DFT results

Formula  Symmetry  System  Method  Remark  Result  experiment
Tl2SnCl6  Fm-3m  -  DD-r2SCANH with spin-orbit coupling  -  computed band gap 4.6 eV  -
MgMnS2  Imm2  -  r2SCAN+rVV10  -  net magnetic moment 0.0 μB/atom  -
Rb4EuSi2Te6  C2  -  PBE  -  density 4.14 g/cm³; energy above competing phases -3 meV/atom; cohesive energy 3.07 eV/atom  -
Ti3VO8  Cmmm  -  r2SCAN  -  density 4.36 g/cm³; energy above competing phases 31 meV/atom; cohesive energy 6.58 eV/atom  -
NaAu3Te2  P-3m1  -  HSEsol  -  computed band gap 0.9 eV  -
LiOsWO6  P2_1/c  -  r2SCAN+rVV10  -  computed band gap 0.6 eV  -
Na2TlBSe4  I-4  -  r2SCAN  -  net magnetic moment 0.0 μB/atom  -
NiMn2VO6  P1  -  r2SCAN+U  -  largest atomic moment 3.35 μB; magnetisation 0.81 T; lead of parallel spins over the best other order -22 meV per magnetic atom  -
NaPtBi  P2_13  -  r2SCAN  -  density 8.90 g/cm³; cohesive energy 3.28 eV/atom; states at Fermi level 0.29 per eV per atom  -
Fe2Co2Rh  R-3m  -  r2SCAN  -  largest atomic moment 3.07 μB; magnetisation 2.06 T; size of the spin polarisation at Fermi level 45 %; lead of parallel spins over the best other order 205 meV per magnetic atom  -
Y2InGe2  P4/mbm  -  r2SCAN  -  bulk modulus 73 GPa  -
Fe2InCrSe6  P2_1/m  -  r2SCAN  the magnetic order is undecided  largest atomic moment 3.47 μB; magnetisation 0.14 T; size of the spin polarisation at Fermi level 1 %; lead of parallel spins over the best other order -202 meV per magnetic atom  -
ZrF4  P21/c  -  r2SCAN0  -  computed least direct gap 9.21 eV; density 4.70 g/cm³  ZrF4 (C2/c): density = 4.6 g/cm³ (289 K)
Be3OF4  Amm2  pH: 7  a Pourbaix diagram (r2SCAN, with tabulated energies of ions and oxides)  -  driving force to decompose in water at pH 7 and 1.23 V 0.23 eV per atom; share of its atoms other than O and H that dissolve or leave as gas at pH 7 and 1.23 V 57 %; volume of the solids with oxygen that it turns into at pH 7 and 1.23 V, over its own 0.6  -
K2NaSbS3  Cmc21  -  r2SCAN  -  density 2.51 g/cm³; energy above competing phases 47 meV/atom; cohesive energy 3.11 eV/atom  -
Er3NiAl2Si3  Amm2  -  r2SCAN  -  volume 18 Å³/atom  -
SbSCl9  C2/m  -  r2SCAN+D4  -  volume 29 Å³/atom  -
CsNaAg2Te2  P-6m2  gap: HSE06, wavelength: 589, thickness: 500  r2SCAN+rVV10 with independent particles and HSE06's gap  -  electronic permittivity by independent particles 6.89  -
Sc16Ge7Si6  P2/m  -  r2SCAN  -  volume 20 Å³/atom  -
Pr2CuScO6  P21/c  -  r2SCAN  4f moments left out  net magnetic moment 0.0 μB/atom  -
Y3NiPd2Tl3  P-62m  -  r2SCAN  -  density 9.88 g/cm³; energy above competing phases -5 meV/atom; cohesive energy 4.12 eV/atom; states at Fermi level 0.87 per eV per atom  -
LiAu4  I4/m  -  PBE  -  net magnetic moment 0.0 μB/atom  -
TiNbBe3Al  P6_3mc  -  r2SCAN  -  formation energy -0.3 eV/atom  -
CdFeF4  Cmmm  start: HSE06  spin-polarised G₀W₀@HSE06 (with PBE+U's spin-orbit coupling added)  -  band gap by G0W0 from HSE06 with spin-orbit coupling 4.03 eV; splitting of the conduction edge between the spins by G0W0 from HSE06 with spin-orbit coupling 0.00 eV; margin from the conduction edge up to the lowest empty d level by G0W0 from HSE06 with spin-orbit coupling 3.07 eV  -
Hf5Ni8Ga3  Pm-3m  -  PBE  -  bulk modulus 150 GPa  -
MnF2  P-31m  -  PBE  -  volume 13 Å³/atom  MnF2 (P42/mnm): volume = 13.11 Å³/atom (diffraction)
Na2Pb(CO3)2  R-3  -  r2SCAN  -  net magnetic moment 0.0 μB/atom  -
Gd2MnO5  C2/m  -  PBE  -  net magnetic moment 0.0 μB/atom  -
WC  P63/mmc  no spin  r2SCAN  -  formation energy -0.1 eV/atom  WC (P-6m2): formation enthalpy = -37.7 kJ/mol, or -0.195 eV/atom (298 K)
Tl4CaTe3  I4/mcm  -  r2SCAN+rVV10  -  computed band gap 0.4 eV  -
chalcopyrite AgAlSe2  -  -  HSE06  -  computed least direct gap 2.30 eV; density 4.90 g/cm³; energy above competing phases -75 meV/atom  band gap = 2.7 eV (powder, diffuse reflectance), density = 5.07 g/cm³ (chalcopyrite, X-ray)
Al(SeO3)Br·6H2O  R3  -  r2SCAN  -  density 2.40 g/cm³; energy above competing phases 39 meV/atom; cohesive energy 3.73 eV/atom  -